DFT results

Formula; Space group; Case; Method; Remark; Result; measured
Ca₂Ag₂ZrSe₄S; Cm; -; DFT (PBEsol); -; average volume per atom 23 Å^3/atom; -
In3Al2Sb3As2; Cm; at 2 GPa; PBE0; -; calculated minimum direct band gap 1.596 eV; -
CaAu2GeS2Se2; C2; -1.2% biaxial strain in the (100) plane; PBE0; -; calculated minimum direct band gap 2.942 eV; -
Y₂MnS₄; Fd3̄m; +3% [001] uniaxial strain, lateral dimensions fixed; DFT (PBEsol); -; "mean nearest-neighbour (NN) spacing 2.522 Å; shortest bond length from S to its first coordination sphere 2.442 Å; maximum first-shell bond length around sulfur 2.744 Å"; -
Ag₂MgSnSe₂Te₂; C2; -; DFT (r2SCAN); -; "harmonic average of the effective mass of holes over crystal directions 0.244 m_e; Hill-averaged shear modulus GH 13.00 GPa; Hill-averaged Young's modulus 35.52 GPa; Poisson's ratio (Voigt–Reuss–Hill average) 0.366; longitudinal sound velocity vl (polycrystalline) 3.412 km s⁻¹"; -
NaCaTlGe; F-43m; -; DFT (PBEsol); -; "Hill-averaged shear modulus GH 22.91 GPa; Hill-averaged Young's modulus 56.75 GPa; elastic stiffness constant C11 65.36 GPa; elastic stiffness constant C12 21.60 GPa; elastic stiffness constant C44 23.62 GPa; Poisson's ratio (Voigt–Reuss–Hill average) 0.239"; -
Cs₂LiScCl₆; Fm3̄m; -; GW (G0W0@r²SCAN); -; calculated minimum direct band gap 7.110 eV; -
CuCoSnSe₄; Imma; -; hybrid DFT (HSE06); -; calculated minimum direct band gap 0.634 eV; -
HfMn₂As₂; I4/mmm; (110)-plane biaxial strain: -1%; PBEsol+DMFT; -; calculated VBM–CBM gap 0.0 eV; -
TiFe2Si; Fm-3m; -; DFT (r2SCAN); -; average volume per atom 11 Å^3/atom; -
Mg₂BeCd₃Te₆; P3m1; (0001)-plane biaxial strain: -1.5%; hybrid DFT (HSE06); -; "lattice parameter a 4.436 Å; unit-cell parameter c 22.53 Å; density ρ 5.019 g/cc; mean nearest-neighbour (NN) spacing 2.711 Å; shortest bond length from Mg to its first coordination sphere 2.756 Å; maximum first-shell bond length around magnesium 2.798 Å"; -
NiAg4Al5; P3m1; -; DFT (r2SCAN); -; E_f -0.1 eV per atom; -
Ta₆AlGa; Amm2; -; DFT (r2SCAN); -; "reflectance at 589 nm 55.75 %; RI at 589 nm 3.578; RI at 193 nm 1.690"; -
WTi3O8; Immm; -1.2% biaxial strain in the (001) plane; MACE-MPA-0 (machine-learned potential); -; "strain-induced change in total energy 4.579 meV/atom; half-trace of the in-plane stress tensor (compression negative) -5.648 GPa"; -
Ba2FePbO6; Fm-3m; at 3 GPa; HSE12s; not the ground state; net magnetization 0.4 μB per atom; -
Ca₃SeO₆; R3̄; -; MACE-MPA-0 (machine-learned potential); -; E_f -2.3 eV per atom; -
CoSnBi; R3̄m; -; HSE06+D3(BJ); -; calculated VBM–CBM gap 0.0 eV; -
delta-Pd2Al3; P-3m1; -1% uniaxial strain along [1-100]; rSCAN; -; average DOS within approximately ±0.2 eV of the Fermi level 0.215 states/eV per atom; -
Zr4ZnSnC2; P-6m2; -; DFT (PBEsol); -; E_f -0.7 eV per atom; -
antiperovskite Cr₃SnN; -; -; DFT (r2SCAN); -; average volume per atom 14 Å^3/atom; -
C₅H₅NO₃S; P2₁/c; external pressure of 4 GPa; rVV10; -; average volume per atom 8 Å^3/atom; C5H5NO3S (P21/c) at ambient pressure: volume 10.26 Å³/atom (298 K, diffraction)
Nb₄Mo₈IrRh₃; Cm; (001)-plane biaxial strain: +3%; DFT (r2SCAN); -; "maximum first-shell bond length around molybdenum 3.338 Å; out-of-plane strain normal to (001) -1.853 %"; -
TiSn2S5Se; Cm; -; rev-vdW-DF2; doubtful: the gap is so narrow that the bands may be crossed or inverted; calculated minimum direct band gap 0.513 eV; -
CaYAg₂Ga₄; Amm2; -4.5% [100] uniaxial strain, lateral dimensions fixed; PET-MAD-S 1.6 (machine-learned potential); -; "strain-induced change in total energy 17.00 meV/atom; uniaxial tensile stress (negative in compression) -6.448 GPa"; -